DFT results

formula, symmetry, system, theory, remark, result, expt.
Bi4SnSe4, C2/m, -, PBEsol, -, formation energy per atom -0.22 eV per atom, -
Ag2SiSe3, P2_1/c, -, HSE06, -, formation energy per atom -0.38 eV per atom, -
Cd3Mg2Cu2As4, P-3m1, -, r2SCAN, -, average volume per atom 20.0 Å³/atom, -
TiRhPtCu, Pmmm, -, HISS, -, "near-Fermi-level density of states (DOS, window half-width ≈ 0.2 eV) 0.137 states/eV per atom; G_Hill 108.3 GPa; Hill-averaged Young's modulus 281.4 GPa; Poisson's ratio (Voigt–Reuss–Hill average) 0.299; longitudinal sound speed in the polycrystalline material 5.501 km/s; vt (polycrystal) 2.946 km/s", -
Nb2NiCo3, R-3m, -, MACE-MPA-0 (machine-learned potential), -, bulk elastic modulus 235 GPa, -
CsCl-type PuSe, -, -, optB86b-vdW, -, average volume per atom 22.3 Å³/atom, PuSe (Fm-3m): volume = 24.05 Å³/atom (diffraction)
LiLuNiSn, F-43m, -, PBEsol, -, hole effective mass mh* harmonically averaged over directions 0.284 m₀; G_Hill 70.64 GPa; Hill-averaged Young's modulus 171.9 GPa; C11 175.7 GPa; C12 63.79 GPa, -
CuAlTe2, R3m, -, r2SCAN, -, average volume per atom 27.5 Å³/atom, -
ordered Cs1.5Li1.5As, R-3m, -, HSE06, -, theoretical electronic band gap 1.68 eV, -
B3 BeTe, -, -0.8% biaxial strain in the (111) plane, r2SCAN, -, electron effective mass m* 0.35 m₀, -
AgC2N3, Pnma, -, PBEsol, doubtful, electron effective mass m* 0.68 m₀, -
PbTiO3, R-3c, -, HSE06, -, theoretical electronic band gap 2.69 eV, -